DFT results

## Hg$_{2}$Cu$_{2}$Mg$_{3}$P$_{4}$ (P-3m1)
DFT (r2SCAN) results
crystal density: 6.188 g/cc
average distance from each atom to its closest neighbor: 2.542 Å
unit-cell parameter a: 3.991 Å
c lattice constant: 14.11 Å
average Hg-site bond length (7 nearest neighbors): 2.893 Å

## GaAl$_{4}$As$_{5}$ (I-4)
DFT (r2SCAN) results
volume: 22.8 Å³/atom

## In$_{4}$Al$_{8}$Fe$_{9}$ (P1)
DFT-PBEsol results
net magnetization: 0.75 μB/atom

## CoTaSc (P4/nbm)
DFT-PBEsol results
formation enthalpy: -0.20 eV/atom

## zinc-blende SiGe (F-43m)
hybrid DFT (HSE06) results
volume: 21.4 Å³/atom

## TiSiSe (P4/nmm)
DFT-PBEsol results
remark: without LO-TO splitting
maximum zone-center phonon frequency (no LO-TO splitting): 403 cm^-1

## Al$_{2}$TlZr (P4/mmm)
r2SCAN+rVV10 results
remark: doubtful
avg. Fermi velocity v$_{F}$: 6.181 10⁵ m/s

## Ti3FePdNi3 (P4mm), on the lattice of Mn3FePdNi3
hybrid DFT (HSE06) results
density of electronic states g(E) within roughly 0.2 eV on either side of the Fermi level: 0.474 states/eV per atom
spin polarization near the Fermi level: 11.88 %
maximum atom-resolved spin moment: 3.379 Bohr magnetons

## AuCu4 (I4/mmm)
DFT-PBEsol results
remark: without LO-TO splitting
maximum zone-center phonon frequency (no LO-TO splitting): 245 cm^-1

## Pd$_{4}$Mn (P-1), under uniaxial strain of +1% in the [010] direction
PET-OMat-S (machine-learned potential) results
E$_{strained}$ − E$_{unstrained}$: 0.581 meV atom⁻¹
σ (uniaxial, tension positive): 1.238 GPa

## GaCo$_{2}$Fe (Fm-3m)
DFT (LDA) results
density of electronic states g(E) within roughly 0.2 eV on either side of the Fermi level: 0.485 states/eV per atom
avg. Fermi velocity v$_{F}$: 3.927 10⁵ m/s
spin polarization near the Fermi level: -7.75 %
maximum atom-resolved spin moment: 2.593 Bohr magnetons

## SrCaO2 (P-3m1)
DFT (LDA) results
remark: doubtful: it includes the strain energy of another functional's geometry
formation enthalpy: -3.10 eV/atom

## Pb$_{2}$Ge$_{3}$O$_{8}$ (C2/m)
DFT-PBEsol results
volume: 13.4 Å³/atom

## ZnCa$_{4}$Te$_{5}$ (R-3m)
hybrid DFT (HSE06) results
calculated direct band gap: 2.170 eV

## Mn$_{3}$P (I-4), under uniaxial strain of -1.6% in the [001] direction
DFT (r2SCAN) results
remark: doubtful
E$_{strained}$ − E$_{unstrained}$: 2.305 meV atom⁻¹
σ (uniaxial, tension positive): -3.616 GPa

## IrMgCsCl$_{6}$ (P312)
PET-MAD-S 1.6 (machine-learned potential) results
K$_{0}$: 20 GPa

## Pb$_{4}$Po$_{3}$Te (Pm-3m)
hybrid DFT (HSE06) results
calculated direct band gap: 0.666 eV
Hill shear modulus: 24.97 GPa
Hill-averaged Young's modulus: 62.06 GPa
C$_{11}$: 110.6 GPa
C$_{12}$: 4.97 GPa
C$_{44}$: 14.32 GPa

## Co4Pd3Mn2 (C2/m)
DFT-PBEsol results
remark: without LO-TO splitting
maximum zone-center phonon frequency (no LO-TO splitting): 259 cm^-1

## Ga$_{2}$La (P6/mmm), under uniaxial strain of +2% in the [1-100] direction
PET-OMat-S (machine-learned potential) results
remark: without LO-TO splitting
maximum zone-center phonon frequency (no LO-TO splitting): 228 cm^-1

## Sn$_{6}$AuPd (R-3)
DFT-PBEsol results
formation enthalpy: -0.17 eV/atom

## C$_{4}$H$_{6}$Cl$_{10}$Si$_{4}$ (P-1)
PET-OMAD-S+D3(BJ) (machine-learned potential) results
volume: 17.7 Å³/atom
measured: volume = 18.94 Å³/atom (293 K, diffraction)

## Ga$_{4}$Al$_{4}$Cr$_{3}$ (Cm)
PET-OMat-S (machine-learned potential) results
K$_{0}$: 128 GPa

## AlTlO$_{2}$ (Ima2)
DFT (r2SCAN) results
volume: 14.9 Å³/atom
measured: AlTlO2 (R-3m): volume = 14.90 Å³/atom (diffraction)

## HgSn$_{3}$STe$_{3}$ (R3m)
DFT (LDA) results
formation enthalpy: -0.36 eV/atom